| compound | symmetry | case | theory | volume [Å³/atom] | measured |
|---|---|---|---|---|---|
| HBr2 | P-1, no. 2 | - | r2SCAN+rVV10 | 24.8 | - |
| KNa2BN2 | I4/mmm | - | r2SCANh | 15.1 | - |
| V3Os | Pm-3n, no. 223 | - | DFT-PBE | 13.7 | - |
| CsNi2Se2 | I4/mmm | - | r2SCAN+rVV10 | 22.1 | - |
| RbPbF3 | R3c, no. 161 | - | HSE06+D3 | 20.2 | - |
| Y3NF6 | Fd-3m, no. 227 | - | DFT-r2SCAN | 13.6 | - |
| ordered AsSe0.5S0.5 | Pc, no. 7 | - | rev-vdW-DF2 | 25.7 | - |
| BiTaS2 | P-3m1, no. 164 | - | r2SCAN+rVV10 | 22.0 | - |
| K2PdS2 | Immm | - | DFT-r2SCAN | 24.3 | - |
| LaCrTeO6 | P-31c | - | r2SCAN+rVV10 | 13.3 | - |
| CsBF4 | Pnma, no. 62 | - | r2SCAN0 | 17.6 | volume 18.14 Å³/atom (diffraction) |
| CdCrF6 | R-3, no. 148 | - | DFT-PBE | 14.8 | volume 13.42 Å³/atom (diffraction) |
| K2ZnGe3 | P6/mmm, no. 191 | ISPIN = 1 | DFT-r2SCAN | 27.5 | - |
| KBa3CuO4 | I4mm, no. 107 | - | DFT-r2SCAN | 20.5 | - |
| CsBr | Cmcm, no. 63 | - | DFT-PBE | 46.1 | - |
| BaP2O6 | P-31m, no. 162 | - | DFT-PBE | 12.1 | BaP2O6 (P212121): volume 14.08 Å³/atom (diffraction) |
| Ti3B5C | P-62m, no. 189 | - | DFT-PBE | 8.4 | - |
| BiAuTe2 | R-3m, no. 166 | - | r2SCAN+rVV10 | 28.1 | - |
| Sc2Co | I4/mcm, no. 140 | - | DFT-r2SCAN | 18.7 | volume 19.04 Å³/atom (diffraction) |
| CoNiAs | F-43m, no. 216 | - | DFT-r2SCAN | 13.1 | - |
| YCu2BS4 | I-42m, no. 121 | - | DFT-HSE06 | 16.5 | - |
| SrPtGe | Pnma | no spin | DFT-r2SCAN | 21.6 | - |
| VTcCl5F | P1, no. 1 | - | r2SCAN+U | 23.6 | - |
| AuIn2 | Fm-3m | - | DFT-PBEsol | 23.3 | volume 22.91 Å³/atom (diffraction) |